First-principles data

formula	space group	case	theory	computed E$_{gap}$ [eV]	measured
Li$_4$TaNb$_3$O$_{12}$	R3	-	PBE	3.5	LiNb0.75Ta0.25O3 (alloy, R3c): band gap 4.1 eV (diffuse reflectance)
LuIn$_3$(111) surface	Pm$\bar{3}$m	film thickness 7.8 Å	BLYP	0.0	bulk LuIn3 (Pm-3m): band gap 0 eV (a metal, no gap)
NbSTe	R3m	2D slab, layer count 3	PBE	0.0	-
Cd2Zn2SnGe3O12	R3	-	HSE06	3.4	-
rutile TiO2	P42/mnm	(100) surface, 13.9 Å film	HSE06	3.7	bulk TiO2 (rutile, P42/mnm): band gap 3.0 eV (direct)
RuIr2Si6	I4/mmm	(100) surface, 5.9 Å film	PBEsol	0.0	-
B1 barium telluride(110) surface	-	film thickness 9.8 Å	PBE	2.1	-
ordered In$_{0.5}$Ga$_{1.5}$O$_3$	R3	-	GW (G₀W₀@PBE)	3.7	In0.5Ga1.5O3 (alloy): band gap 4.55 eV (PLD film)